Nb2O5 (P2/m) by r²SCAN+rVV10 → theoretical band gap 2.12 eV [lab value: band gap = 3.1 eV (monoclinic, powder, diffuse reflectance spectroscopy)]